formula  symmetry  case  functional  remark  result  experimental value
SnPbS$_2$  No. 123  (110) surface, 5.9 Å thick  LAK  -  computed lowest direct band-gap energy E$_{dir}$ 1.921 eV  -
alpha-Sr$_2$VO$_4$  No. 139  -  GGA-PBE  -  mean density of states in a window of roughly ±0.2 eV centred on E$_F$ 0.335 states/eV per atom; spin polarization near the Fermi level 83.21 %; largest atomic spin magnetic moment 0.774 Bohr magnetons  -
HfRhGe  P-62m  -  GGA-PBEsol  -  formation energy per atom -0.92 eV atom⁻¹  -
rutile tungsten(IV) oxide  No. 136  (100) surface, 12.5 Å thick  PW91  -  computed band gap E$_g$ 0.00 eV  -
GeBi$_2$Te$_4$  No. 160  2D slab, 2-layer  rev-vdW-DF2  doubtful  vacuum work function 5.44 eV  -
AuCuAl$_4$  No. 97  neutral Al antisite on the Au site ($\mathrm{Al_{Au}}$), 24-atom supercell, elemental reference states  GGA-PBEsol  -  E$_f$ 1.02 eV  -
In$_3$AlGa$_2$N$_6$  No. 8  -  PET-OMat-S (machine-learned potential)  -  longitudinal wave velocity of the polycrystalline aggregate 6.354 km s⁻¹; transverse wave speed c$_T$ in a polycrystalline solid 3.564 km s⁻¹; Debye temperature Θ$_D$ from the average sound velocity 495.1 K  -
BaPbTi$_2$O$_6$  No. 107  -  LDA  -  formation energy per atom -3.05 eV atom⁻¹  -
NiFe  No. 166  neutral missing Ni atom ($\mathrm{v_{Ni}}$), 32-atom supercell  GGA-PBEsol  -  mean density of states in a window of roughly ±0.4 eV centred on E$_F$ 1.051 states/eV per atom; spin polarization near the Fermi level -47.14 %; total spin moment per cell 50.96 Bohr magnetons; largest atomic spin magnetic moment 2.578 Bohr magnetons  -
Ni$_3$Sn  No. 59  (100) surface, 8.4 Å thick  r²SCAN  -  surface energy per unit area 1.57 J/m2  -
ScTaC$_2$  No. 166  -  GGA-PBEsol  -  lattice parameter a 3.173 Å; c-axis lattice parameter 15.79 Å; mass per unit volume 9.046 g/cm3; mean NN distance 2.234 Å; min. internuclear distance 2.212 Å  -
Fe$_2$PdPtNi$_4$  No. 25  -  GGA-PBEsol  -  net spin moment 1.18 μB per atom  -
indium gallium zinc oxide  No. 160  -  GGA-PBEsol  -  V/N 11.7 A^3/atom  -
LaYAl$_2$O$_6$  No. 44  substitutional Sr on the La site ($\mathrm{Sr_{La}}$), sublattice concentration 1/4  AM05  doubtful: it includes the strain energy of another functional's geometry  ΔE$_{sub}$ 3.79 eV  -
tellurium  No. 221  -  PET-OMAD-S (machine-learned potential)  -  G$_{Hill}$ 6.22 GPa; polycrystalline Young's modulus (Hill) 17.91 GPa; elastic stiffness constant C$_{11}$ 79.96 GPa; elastic stiffness constant C$_{12}$ 34.93 GPa; elastic stiffness constant C$_{44}$ 1.56 GPa  Te (A8, P3121): shear modulus 16.67 GPa (approximate); Te (P3121): Young's modulus 41 GPa
ordered Cs$_2$Te$_{2.5}$Se$_{0.5}$  No. 8  -  revTPSS  -  hole eff. mass (directional harmonic avg.) 1.978 m₀  -
ZrSnSe$_4$  No. 164  neutral missing Sn atom ($\mathrm{v_{Sn}}$), 24-atom supercell, elemental reference states  PBE+D3(BJ)  -  E$_f$ 3.06 eV  -
FeTeSe  Pmn21  -  GGA-PBE  -  lattice parameter a 3.759 Å; lattice parameter b 5.022 Å; c-axis lattice parameter 6.028 Å; mass per unit volume 7.659 g/cm3; mean NN distance 2.452 Å; min. internuclear distance 2.424 Å  -
SrPbNb$_2$O$_6$  No. 225  substitutional Sb on the Pb site ($\mathrm{Sb_{Pb}}$), sublattice concentration 1/4  rSCAN  doubtful: it includes the strain energy of another functional's geometry  ΔE$_{sub}$ 2.75 eV  -
Ga3AlN4  Pm  -  r²SCAN+D3(BJ)  -  V/N 11.1 A^3/atom  -
IrCu  No. 187  neutral missing Cu atom ($\mathrm{v_{Cu}}$), 36-atom host supercell, Cu-rich regime  PET-OMat-S (machine-learned potential)  -  E$_f$ 1.09 eV  -
orthorhombic tridymite (silicon dioxide)  No. 20  (110) surface, 4.4 Å thick  PBEsol+D3(BJ)  -  E$_{vac}$ − E$_{CBM}$ 2.95 eV  SiO2 (amorphous): electron affinity 0.9 eV (298 K)
ordered MgSn$_{0.5}$Si$_{0.5}$N$_2$  No. 82  -  PBE+D3  doubtful: it includes the strain energy of another functional's geometry  formation energy per atom -0.77 eV atom⁻¹  -
ordered Ta$_{0.5}$Nb$_{0.5}$C  No. 187  (11-20) surface, 5.5 Å thick  GGA-PBE  doubtful  mean density of states in a window of roughly ±0.2 eV centred on E$_F$ 0.260 states/eV per atom  -
PdAl2  -  (111) film, about 14 Å thick, with Sc for the outermost Al  GGA-PBE  doubtful  mean density of states in a window of roughly ±0.2 eV centred on E$_F$ 0.717 states/eV per atom  -
ordered Ga$_{0.2}$Al$_{0.8}$P  No. 82  (100) surface, 13.0 Å thick  HSE06@PBE  -  E$_{vac}$ − E$_{CBM}$ 4.51 eV  -
zinc blende boron monophosphide  -  -  GGA-PBEsol  -  lattice parameter a 4.521 Å; mass per unit volume 3.004 g/cm3; mean NN distance 1.957 Å; min. internuclear distance 1.957 Å  a = 4.538 Å (zinc blende, single crystal, 100 K, single-crystal XRD), density 2.97 g/cm³ (sphalerite, theoretical (X-ray) density)
ordered Na$_{0.75}$Li$_{0.25}$F  No. 221  -  GGA-PBEsol  -  relative permittivity ε$_r$ (electronic contribution, averaged over directions) 1.919; directionally averaged long-wavelength refractive index 1.385; signed birefringence (n$_ε$ − n$_ω$) 0.000  -
YSc2N3  C2/m  (010) surface, 4.9 Å film  r²SCAN  -  E$_{vac}$ − E$_{CBM}$ 2.69 eV  -
InGaMgO$_4$  No. 160  (11-20) surface, 8.4 Å thick  r²SCAN  doubtful: it includes the strain energy of another functional's geometry  surface energy per unit area 1.36 J/m2  -
yttrium orthotantalate  No. 119  (100) surface, 8.0 Å thick  GGA-PBE  -  E$_{vac}$ − E$_{CBM}$ 3.00 eV  -
PdNiSi$_2$  No. 31  -  GGA-PBE  -  mean density of states in a window of roughly ±0.2 eV centred on E$_F$ 0.248 states/eV per atom  -